PbP2O6 in P21/c by r2SCAN -> mean atomic volume 14.2 Å³ per atom; vs lab value: volume 13.91 Å³/atom (diffraction)